Crystal, Symmetry, Case, Functional, Remark, Result, lab value
InCuSb, F-43m, -, GGA-PBEsol, doubtful: two programs disagree under PBEsol, electron-phonon coupling strength λ 0.487, -
InGa3Al2P6, Pmm2, -, GGA-PBEsol, -, ΔH_f -0.4 eV per atom, -
Ga₂AlNP₂, Imm2, -, GGA-PBEsol, -, volume 17 Å3/atom, -
theta-MnN, I4/mmm, "+2.4% biaxial strain in the (001) plane, other dimensions held", LDA, -, electronic DOS in a window of about ±0.4 eV centered on the Fermi energy 0.535 states/eV per atom; largest local magnetic moment (spin contribution) 3.083 μB, "unstrained MnN (theta-MnN, tetragonally distorted NaCl type, I4/mmm): ordered moment 3.3 μB (for Mn, 300 K, neutron powder diffraction)"
AlB2-type MgB₂, P6/mmm, -, GGA-PBEsol, doubtful: two programs disagree under PBEsol, phonon-limited basal-plane resistivity at 300 K 5.902 μΩ cm; c-axis electron-phonon resistivity at 300 K 5.606 μΩ cm; electron-phonon coupling strength λ 0.592, "resistivity 9.6 μΩ cm (polycrystal, 300 K), electron–phonon coupling constant 0.89 (polycrystal, 87.7% dense, by McMillan's formula, McMillan formula with Tc = 39 K)"
CrIn2SbO8, Cmmm, -, GGA-PBEsol, doubtful, direction-averaged hole mass m_h (harmonic mean) 1.778 m₀, -
Mo₂Si₃C₅, R3m, "uniaxial [0001] strain of -1.5%, laterally clamped", r²SCAN, without LO-TO splitting, highest optical phonon frequency at Γ 827 cm-1, -
BiSbSe₃, Pmn2₁, -, HSE06+D3(BJ), -, calculated electronic band gap 1.2 eV, -
δ′-Ti₂N, I4₁/amd, -, SOGGA11, -, volume 13 Å3/atom, volume 12.58 Å³/atom (diffraction)
LiAgP2, C2/m, -, PET-MAD-S 1.6 (machine-learned potential), -, ΔH_f -0.3 eV per atom, -
cubic CsK₂Sb, -, -, HSEsol, -, calculated electronic band gap 1.5 eV, "band gap 1.0 eV (cubic, p-type photocathode)"
Pd₂Ga₂Ge, P-3m1, -, r²SCAN, -, density ρ 8.547 g/cc; avg. NN distance r_NN 2.526 angstrom; lattice constant a 4.261 angstrom; c-axis length 5.251 angstrom; mean distance d_avg of the 11 nearest atoms from the Pd site 2.730 angstrom, -
Sc₃In₃AlN₇, R3m, -, r²SCAN0, -, calculated electronic band gap 3.2 eV, -
Mo6PtIr, Pm-3, -, LDA, -, calculated electronic band gap 0.0 eV, -
L12 FePt₃, -, [110] axis strained uniaxially by +1.5%, GGA-PBEsol, not the ground state, electronic DOS in a window of about ±0.2 eV centered on the Fermi energy 1.165 states/eV per atom; average v_F 3.063 10⁵ m/s; spin polarization near the Fermi level -41.82 %; largest local magnetic moment (spin contribution) 3.276 μB; strain-induced change in total energy 2.576 meV atom⁻¹; uniaxial stress σ (positive in tension) 3.708 GPa, "unstrained FePt3 (Pm-3m): ordered moment 3.3 μB (for Fe, neutron diffraction)"
MgSc₂SiO₆, R-3, -, RS-DDH, -, calculated electronic band gap 7.3 eV, -
LaRh3Al2, P6/mmm, -, GGA-PBEsol, -, ρλ perpendicular to the c-axis 21.45 10⁻¹⁶ Ω m²; ρ_0λ along c 5.483 10⁻¹⁶ Ω m²; polycrystalline Poisson's ratio ν (Hill average) 0.279; v_L (polycrystal) 5.582 km/s; transverse elastic wave velocity in the polycrystal 3.090 km/s; elastic Debye temperature θ_D 397.7 K, -
MoWN, Pmmn, -, LDA, -, ΔH_f -0.5 eV per atom, -
Cd₂PbS₂Te, I-4m2, -, GGA-PBEsol, doubtful, mean high-frequency relative permittivity 7.508; n_∞ (orientational average) 2.740, -
GaAl4P4Sb, R3m, -, HSE, doubtful: it includes the strain energy of another functional's geometry, ΔH_f -0.5 eV per atom, -
HfCuSiP, P4/nmm, -, GGA-PBEsol, -, B_0 157 GPa, -
HfSn₂Se₆, R-3, [11-20] axis strained uniaxially by +2.4%, HSE06+D3(BJ), -, calculated electronic band gap 0.5 eV, -
CdGeSe2, P4/mmm, -, MS2, -, volume 22 Å3/atom, -
SnSe₂, R-3m, at the lattice parameters of ZrSe₂, r²SCAN+rVV10, -, wavenumber of the lowest-lying optical phonon at the Brillouin zone centre (negative if imaginary) 111.1 cm-1, -